Computed values

[r2SCAN, quasi-harmonic to first order] Hf-Ti-Co-Cu compound HfTiCoCu (F-43m, #216): mean linear thermal expansion coefficient at 300 K from r2SCAN = 8.0 ×10⁻⁶ K⁻¹, average linear thermal expansion coefficient from 300 to 1000 K calculated with r2SCAN = 8.2 ×10⁻⁶ K⁻¹, average Grüneisen parameter at 300 K (r2SCAN) = 1.30, αV BT (300 K, r²SCAN) = 3.42 MPa/K
[r2SCAN, quasi-harmonic to first order] B1 zinc oxide: mean linear thermal expansion coefficient at 300 K from r2SCAN = 13.9 ×10⁻⁶ K⁻¹, average linear thermal expansion coefficient from 300 to 1000 K calculated with r2SCAN = 15.3 ×10⁻⁶ K⁻¹, average Grüneisen parameter at 300 K (r2SCAN) = 2.15, αV BT (300 K, r²SCAN) = 7.81 MPa/K; vs experiment: ZnO (Fm-3m): linear thermal expansion coefficient = 15.9 10⁻⁶/K (nanostructure, 298 K, X-ray powder diffraction); ZnO (P63mc): Grüneisen parameter = 0.81
[r2SCAN, quasi-harmonic to first order] PtGe2O6 (P4_2/mnm, #136): mean linear thermal expansion coefficient at 300 K from r2SCAN = 4.4 ×10⁻⁶ K⁻¹, average linear thermal expansion coefficient from 300 to 1000 K calculated with r2SCAN = 6.0 ×10⁻⁶ K⁻¹, average Grüneisen parameter at 300 K (r2SCAN) = 1.13, αV BT (300 K, r²SCAN) = 3.27 MPa/K
[r2SCAN, quasi-harmonic to first order] Be2GeO4 (Pc, #7): mean linear thermal expansion coefficient at 300 K from r2SCAN = 4.1 ×10⁻⁶ K⁻¹, average linear thermal expansion coefficient from 300 to 1000 K calculated with r2SCAN = 6.6 ×10⁻⁶ K⁻¹, average Grüneisen parameter at 300 K (r2SCAN) = 0.60, αV BT (300 K, r²SCAN) = 1.56 MPa/K
[r2SCAN, quasi-harmonic to first order] MnGeO4 (P2/c, #13): mean linear thermal expansion coefficient at 300 K from r2SCAN = 5.5 ×10⁻⁶ K⁻¹, average linear thermal expansion coefficient from 300 to 1000 K calculated with r2SCAN = 7.3 ×10⁻⁶ K⁻¹, average Grüneisen parameter at 300 K (r2SCAN) = 1.29, αV BT (300 K, r²SCAN) = 3.98 MPa/K
[r2SCAN, quasi-harmonic to first order] BaLaOF3 (P4/nmm, #129): mean linear thermal expansion coefficient at 300 K from r2SCAN = 15.9 ×10⁻⁶ K⁻¹, average linear thermal expansion coefficient from 300 to 1000 K calculated with r2SCAN = 16.9 ×10⁻⁶ K⁻¹, average Grüneisen parameter at 300 K (r2SCAN) = 1.91, αV BT (300 K, r²SCAN) = 4.00 MPa/K
[r2SCAN, quasi-harmonic to first order] Hf-Cu compound HfCu3 (Pmmn, #59): mean linear thermal expansion coefficient at 300 K from r2SCAN = 12.3 ×10⁻⁶ K⁻¹, average linear thermal expansion coefficient from 300 to 1000 K calculated with r2SCAN = 12.7 ×10⁻⁶ K⁻¹, average Grüneisen parameter at 300 K (r2SCAN) = 1.93, αV BT (300 K, r²SCAN) = 5.56 MPa/K
[r2SCAN, quasi-harmonic to first order] MgCu2Zn (Fm-3m): mean linear thermal expansion coefficient at 300 K from r2SCAN = 21.3 ×10⁻⁶ K⁻¹, average Grüneisen parameter at 300 K (r2SCAN) = 2.19, αV BT (300 K, r²SCAN) = 6.32 MPa/K
[r2SCAN, quasi-harmonic to first order] Sn3GeO8 (Immm): mean linear thermal expansion coefficient at 300 K from r2SCAN = 4.5 ×10⁻⁶ K⁻¹, average linear thermal expansion coefficient from 300 to 1000 K calculated with r2SCAN = 5.9 ×10⁻⁶ K⁻¹, average Grüneisen parameter at 300 K (r2SCAN) = 1.03, αV BT (300 K, r²SCAN) = 2.71 MPa/K
[r2SCAN, quasi-harmonic to first order] Ni4SiB (Pnma, #62): mean linear thermal expansion coefficient at 300 K from r2SCAN = 11.5 ×10⁻⁶ K⁻¹, average linear thermal expansion coefficient from 300 to 1000 K calculated with r2SCAN = 12.7 ×10⁻⁶ K⁻¹, average Grüneisen parameter at 300 K (r2SCAN) = 2.08, αV BT (300 K, r²SCAN) = 7.70 MPa/K
[r2SCAN, quasi-harmonic to first order] aluminum rhodium oxide (AlRhO3) (C2/m, #12): mean linear thermal expansion coefficient at 300 K from r2SCAN = 3.2 ×10⁻⁶ K⁻¹, average linear thermal expansion coefficient from 300 to 1000 K calculated with r2SCAN = 4.7 ×10⁻⁶ K⁻¹, average Grüneisen parameter at 300 K (r2SCAN) = 0.70, αV BT (300 K, r²SCAN) = 1.87 MPa/K
[r2SCAN, quasi-harmonic to first order] zinc palladium oxide (Zn2PdO3) (P-4m2, #115): mean linear thermal expansion coefficient at 300 K from r2SCAN = 4.0 ×10⁻⁶ K⁻¹, average linear thermal expansion coefficient from 300 to 1000 K calculated with r2SCAN = 5.6 ×10⁻⁶ K⁻¹, average Grüneisen parameter at 300 K (r2SCAN) = 0.68, αV BT (300 K, r²SCAN) = 1.85 MPa/K
[r2SCAN, quasi-harmonic to first order] Rb2Ba2Mg7Ga4F24 (Fd-3m, #227): mean linear thermal expansion coefficient at 300 K from r2SCAN = 21.6 ×10⁻⁶ K⁻¹, average Grüneisen parameter at 300 K (r2SCAN) = 1.55, αV BT (300 K, r²SCAN) = 4.10 MPa/K
[r2SCAN+rVV10, quasi-harmonic to first order] InAl4N5 (Cmc21): mean linear thermal expansion coefficient at 300 K from r2SCAN = 3.1 ×10⁻⁶ K⁻¹, average linear thermal expansion coefficient from 300 to 1000 K calculated with r2SCAN = 4.9 ×10⁻⁶ K⁻¹, average Grüneisen parameter at 300 K (r2SCAN) = 0.77, αV BT (300 K, r²SCAN) = 1.81 MPa/K
[r2SCAN, quasi-harmonic to first order] hafnium rhodium platinum boride (Hf2Rh5PtB) (P4/mmm, #123): mean linear thermal expansion coefficient at 300 K from r2SCAN = 7.7 ×10⁻⁶ K⁻¹, average linear thermal expansion coefficient from 300 to 1000 K calculated with r2SCAN = 8.2 ×10⁻⁶ K⁻¹, average Grüneisen parameter at 300 K (r2SCAN) = 2.09, αV BT (300 K, r²SCAN) = 5.54 MPa/K
[r2SCAN, quasi-harmonic to first order] Fe-Co-Ir compound FeCo4Ir (P4/mmm, #123): mean linear thermal expansion coefficient at 300 K from r2SCAN = 7.5 ×10⁻⁶ K⁻¹, average linear thermal expansion coefficient from 300 to 1000 K calculated with r2SCAN = 7.9 ×10⁻⁶ K⁻¹, average Grüneisen parameter at 300 K (r2SCAN) = 1.45, αV BT (300 K, r²SCAN) = 4.77 MPa/K
[r2SCAN, quasi-harmonic to first order] Li6BeO4 (P42/nmc): mean linear thermal expansion coefficient at 300 K from r2SCAN = 16.0 ×10⁻⁶ K⁻¹, average linear thermal expansion coefficient from 300 to 1000 K calculated with r2SCAN = 20.7 ×10⁻⁶ K⁻¹, average Grüneisen parameter at 300 K (r2SCAN) = 1.31, αV BT (300 K, r²SCAN) = 4.58 MPa/K
[r2SCAN, quasi-harmonic to first order] La-Ni-Rh compound La8NiRh5 (I-4, #82): mean linear thermal expansion coefficient at 300 K from r2SCAN = 12.5 ×10⁻⁶ K⁻¹, average linear thermal expansion coefficient from 300 to 1000 K calculated with r2SCAN = 12.7 ×10⁻⁶ K⁻¹, average Grüneisen parameter at 300 K (r2SCAN) = 1.38, αV BT (300 K, r²SCAN) = 2.21 MPa/K
[r2SCAN, quasi-harmonic to first order] Mn-Cu compound MnCu3 (P6_3/mmc, #194): mean linear thermal expansion coefficient at 300 K from r2SCAN = 16.1 ×10⁻⁶ K⁻¹, average linear thermal expansion coefficient from 300 to 1000 K calculated with r2SCAN = 16.7 ×10⁻⁶ K⁻¹, average Grüneisen parameter at 300 K (r2SCAN) = 2.00, αV BT (300 K, r²SCAN) = 6.37 MPa/K
[r2SCAN, quasi-harmonic to first order] platinum hafnium oxide (Pt2HfO6) (P4_2/mnm, #136): mean linear thermal expansion coefficient at 300 K from r2SCAN = 2.2 ×10⁻⁶ K⁻¹, average linear thermal expansion coefficient from 300 to 1000 K calculated with r2SCAN = 3.5 ×10⁻⁶ K⁻¹, average Grüneisen parameter at 300 K (r2SCAN) = 0.61, αV BT (300 K, r²SCAN) = 1.60 MPa/K
[r2SCAN, quasi-harmonic to first order] yttrium tantalum nitride (YTa3N6) (P2_1/m, #11): mean linear thermal expansion coefficient at 300 K from r2SCAN = 8.3 ×10⁻⁶ K⁻¹, average linear thermal expansion coefficient from 300 to 1000 K calculated with r2SCAN = 9.4 ×10⁻⁶ K⁻¹, average Grüneisen parameter at 300 K (r2SCAN) = 2.31, αV BT (300 K, r²SCAN) = 6.18 MPa/K
[r2SCAN, quasi-harmonic to first order] Cu2MnIn (Fm-3m): mean linear thermal expansion coefficient at 300 K from r2SCAN = 18.6 ×10⁻⁶ K⁻¹, average Grüneisen parameter at 300 K (r2SCAN) = 2.23, αV BT (300 K, r²SCAN) = 6.07 MPa/K
[r2SCAN, quasi-harmonic to first order] CaAs2O6 (P-31m, #162): mean linear thermal expansion coefficient at 300 K from r2SCAN = 6.0 ×10⁻⁶ K⁻¹, average linear thermal expansion coefficient from 300 to 1000 K calculated with r2SCAN = 7.6 ×10⁻⁶ K⁻¹, average Grüneisen parameter at 300 K (r2SCAN) = 0.86, αV BT (300 K, r²SCAN) = 2.13 MPa/K
[r2SCAN, quasi-harmonic to first order] ScSbO4 (P2_1/c, #14): mean linear thermal expansion coefficient at 300 K from r2SCAN = 3.9 ×10⁻⁶ K⁻¹, average linear thermal expansion coefficient from 300 to 1000 K calculated with r2SCAN = 5.3 ×10⁻⁶ K⁻¹, average Grüneisen parameter at 300 K (r2SCAN) = 0.86, αV BT (300 K, r²SCAN) = 2.20 MPa/K
[r2SCAN, quasi-harmonic to first order] barium magnesium silicide (Ba6Mg23Si) (Fm-3m, #225): mean linear thermal expansion coefficient at 300 K from r2SCAN = 20.4 ×10⁻⁶ K⁻¹, average Grüneisen parameter at 300 K (r2SCAN) = 1.21, αV BT (300 K, r²SCAN) = 1.62 MPa/K
[r2SCAN, quasi-harmonic to first order] Na5Nd4Ge4O16F (I-4, #82): mean linear thermal expansion coefficient at 300 K from r2SCAN = 13.1 ×10⁻⁶ K⁻¹, average linear thermal expansion coefficient from 300 to 1000 K calculated with r2SCAN = 14.3 ×10⁻⁶ K⁻¹, average Grüneisen parameter at 300 K (r2SCAN) = 1.48, αV BT (300 K, r²SCAN) = 3.54 MPa/K
[r2SCAN, quasi-harmonic to first order] Ca-Mg-Pd-Ag compound Ca3MgPd2Ag (Cmcm, #63): mean linear thermal expansion coefficient at 300 K from r2SCAN = 15.9 ×10⁻⁶ K⁻¹, average linear thermal expansion coefficient from 300 to 1000 K calculated with r2SCAN = 16.5 ×10⁻⁶ K⁻¹, average Grüneisen parameter at 300 K (r2SCAN) = 1.42, αV BT (300 K, r²SCAN) = 2.38 MPa/K
[r2SCAN, quasi-harmonic to first order] calcium platinum oxide (Ca2Pt3O8) (R-3m, #166): mean linear thermal expansion coefficient at 300 K from r2SCAN = 4.9 ×10⁻⁶ K⁻¹, average linear thermal expansion coefficient from 300 to 1000 K calculated with r2SCAN = 6.2 ×10⁻⁶ K⁻¹, average Grüneisen parameter at 300 K (r2SCAN) = 0.80, αV BT (300 K, r²SCAN) = 1.85 MPa/K
[r2SCAN, quasi-harmonic to first order] RhBO3 (R-3c, #167): mean linear thermal expansion coefficient at 300 K from r2SCAN = 4.4 ×10⁻⁶ K⁻¹, average linear thermal expansion coefficient from 300 to 1000 K calculated with r2SCAN = 6.0 ×10⁻⁶ K⁻¹, average Grüneisen parameter at 300 K (r2SCAN) = 1.04, αV BT (300 K, r²SCAN) = 2.81 MPa/K, linear thermal expansion coefficient along the a axis at 300 K (r2SCAN) = 1.0 ×10⁻⁶ K⁻¹, coefficient of thermal expansion αb in the b direction at 300 K calculated with r2SCAN = 1.0 ×10⁻⁶ K⁻¹
[r2SCAN, quasi-harmonic to first order] TbB3O6 (Pbcn): mean linear thermal expansion coefficient at 300 K from r2SCAN = 5.8 ×10⁻⁶ K⁻¹, average linear thermal expansion coefficient from 300 to 1000 K calculated with r2SCAN = 7.3 ×10⁻⁶ K⁻¹, average Grüneisen parameter at 300 K (r2SCAN) = 0.92, αV BT (300 K, r²SCAN) = 2.19 MPa/K, linear thermal expansion coefficient along the a axis at 300 K (r2SCAN) = 1.2 ×10⁻⁶ K⁻¹, coefficient of thermal expansion αb in the b direction at 300 K calculated with r2SCAN = 11.6 ×10⁻⁶ K⁻¹
[r2SCAN, quasi-harmonic to first order] magnesium nickel germanide (MgNi2Ge) (Fm-3m, #225): mean linear thermal expansion coefficient at 300 K from r2SCAN = 20.3 ×10⁻⁶ K⁻¹, average Grüneisen parameter at 300 K (r2SCAN) = 2.74, αV BT (300 K, r²SCAN) = 8.51 MPa/K
[r2SCAN, quasi-harmonic to first order] TmZr2 (P6/mmm): mean linear thermal expansion coefficient at 300 K from r2SCAN = 8.2 ×10⁻⁶ K⁻¹, average linear thermal expansion coefficient from 300 to 1000 K calculated with r2SCAN = 8.7 ×10⁻⁶ K⁻¹, average Grüneisen parameter at 300 K (r2SCAN) = 1.13, αV BT (300 K, r²SCAN) = 1.87 MPa/K